Q: What does r²SCANh+SOC give for Ba$_{4}$N$_{2}$HBr (space group #166) ((0001) biaxial strain, ε = -0.75%)?
A: The calculated E$_{g}$^dir is 1.988 eV.

As measured, InAs (wurtzite, P63mc) has a band gap of 0.48 eV (nanostructure, 10 K, polarized photocurrent spectroscopy).
Task: estimate the GW (G0W0 from HSE06) result for wurtzite InAs.
Answer: calculated E$_{g}$^dir 0.533 eV

Q: What does MGGAC give for Al$_{5}$P$_{2}$As$_{3}$ (space group #119) ((110) biaxial strain, ε = -2%)?
A: The calculated E$_{g}$^dir is 2.226 eV.

Q: What does HSE06 give for Tl$_{2}$ICl (space group #38) ((001) biaxial strain, ε = -1%)?
A: The calculated E$_{g}$^dir is 2.345 eV.

Task: estimate the optB88-vdW result for InScO3 (space group Imma).
Answer: calculated E$_{g}$^dir 1.506 eV

Q: What does PBEsol+D3(BJ) give for SrCaHgF$_{6}$ (space group #44)?
A: The calculated E$_{g}$^dir is 3.136 eV.

Q: What does B3PW91 give for InAlPSb (space group #25) (at 0.5 GPa)?
A: The calculated E$_{g}$^dir is 1.272 eV.

Q: What does evGW0@r²SCAN give for calcite CaCO$_{3}$?
A: The calculated E$_{g}$^dir is 8.757 eV.

Q: What does M06-SX give for Al$_{3}$B$_{2}$As$_{5}$ (space group #160) (lattice fixed to that of Ga$_{3}$B$_{2}$As$_{5}$)?
A: The calculated E$_{g}$^dir is 1.396 eV.

Q: What does GW (G0W0 from r²SCAN) give for MgCd5S3Se3 (space group P3m1)?
A: The calculated E$_{g}$^dir is 2.046 eV.

Task: estimate the HSE06 result for Sb2ZrO5 (space group Cmc21).
Answer: calculated E$_{g}$^dir 3.646 eV

Q: What does PBEsol give for InAl$_{4}$P$_{5}$ (space group #160)?
A: The calculated E$_{g}$^dir is 1.964 eV.